First-principles data

trigonal PdAu2Te6 (space group P-31m) / r2SCAN+rVV10 / atomic volume 25.4 Å³/atom
tetragonal Ba2Zn4SnGe3 (space group P-4m2) / r2SCAN meta-GGA / Ba 5d PDOS at EF (states/eV/Ba atom) 0.13 / Zn 3d PDOS at EF (states/eV/Zn atom) 0.008 / Sn 5s PDOS at EF (states/eV/Sn atom) 0.053 / Sn 5p PDOS at EF (states/eV/Sn atom) 0.32 / Ge 4s PDOS at EF (states/eV/Ge atom) 0.025 / Ge 4p PDOS at EF (states/eV/Ge atom) 0.29
rhombohedral Sc3O3(PO4) (space group R3m) / r2SCAN meta-GGA / energy spacing of the two uppermost valence bands 0.00 eV
La4GaGe3 (space group Pmm2) / r2SCAN meta-GGA / modulus of rigidity (G) 40.5 GPa / Young's modulus (Y) 100 GPa / Poisson's ratio ν 0.24 / mass density 6.41 g cm⁻³ / bulk modulus −V(∂P/∂V) 63.9 GPa / AU 0.51
La2MgAlN (space group P4/mmm) / r2SCAN meta-GGA / (ρλ)_max (worst transport axis) 46.0 ×10⁻¹⁶ Ω m²
tetragonal Na4CP2O7·2H2O (space group P-4) / r2SCAN+rVV10 / atomic volume 11.1 Å³/atom; vs experiment: volume 11.65 Å³/atom (diffraction)
C14H12N2O2 (space group P21/c) / r2SCAN + spin-orbit coupling / energy separation of the spin-split valence bands 0.00 meV / valence-band spin-splitting coefficient α 0.00 eV Å / conduction-band spin splitting Δc 0.00 meV / conduction-band spin-splitting coefficient α 0.00 eV Å
tetragonal Ag5(AsO4)Se (space group P4/nmm) / r2SCAN meta-GGA / m*_DOS (electrons) 0.22 m_e / effective conduction band density of states (300 K) 2.6e+18 cm^-3 / energy offset of the second conduction band from the first 1.81 eV / hole effective mass 0.75 m_e / mh* (DOS) 1.9 m_e / effective density of states at the valence band edge at room temperature 6.7e+19 cm^-3